Computed values

Crystal, Symmetry, Functional, Remark, Volume [Å^3/atom], lab value
B3PAsSb, Cm, r²SCAN, -, 14.3, -
Cu₄TlIn₃Te₈, No. 5, SevenNet-l3i5 (machine-learned potential), -, 31.5, -
BaMgIn₃, No. 119, PET-OMat-S (machine-learned potential), -, 30.3, -
HfTi₂Si₃, No. 5, GGA-PBEsol, -, 15.3, -
WCo₃, No. 139, MACE-MPA-0 (machine-learned potential), -, 11.6, WCo3 (P63/mmc): volume 11.69 Å³/atom (diffraction)
Sr₂NiGe₂, No. 12, r²SCAN, -, 24.2, -
HgSb₂Se₂Cl₂, No. 12, HSE, -, 31.4, -
YGa₃Al₂N₆, No. 3, GGA-PBEsol, doubtful: it relaxed to a cell whose proportions differ from the given one's by over 8%, 12.0, -
Ca₃AuSn₃Ge₂, No. 189, PET-OMAD-S (machine-learned potential), -, 23.9, -
Ti2AgAu3Ga2, P4mm, GGA-PBEsol, -, 16.5, -
Ga2S3, I41md, SevenNet-0 (machine-learned potential), -, 25.6, "Ga2S3 (Cc): volume 21.34 Å³/atom (294 K, diffraction)"
Li₃CeAs₂, No. 164, GGA-PBEsol, -, 17.8, -
MgCd₂Y₃Au₂Ag, No. 38, GGA-PBEsol, -, 22.0, -
YZnRhGe2, I-4m2, SevenNet-0 (machine-learned potential), -, 18.2, -
Hf₄ZrCo₅, No. 123, GGA-PBEsol, -, 15.2, -
Y₄Co₄InGa, No. 83, GGA-PBEsol, -, 18.4, -
Rb₂AgRhCl₆, No. 164, PET-OMat-S+D3(BJ) (machine-learned potential), -, 27.2, -
InAl₂As₃, No. 8, GGA-PBEsol, -, 24.5, -
ZnSiO₃, No. 62, GGA-PBEsol, -, 8.3, ZnSiO3 (C2/c): volume 11.05 Å³/atom (diffraction)
Ga₂Te₃, No. 9, r²SCAN, -, 32.0, -
LaRh₂B₂N, No. 139, r²SCAN, -, 12.6, -
Lu₄Te₃O₄, No. 12, MACE-MPA-0 (machine-learned potential), -, 19.4, -
WRh3, Pmmn, SevenNet-l3i5 (machine-learned potential), -, 14.6, WRh3 (P63/mmc): volume 14.00 Å³/atom (diffraction)
BeCdO2, I-42d, HSE, -, 10.4, -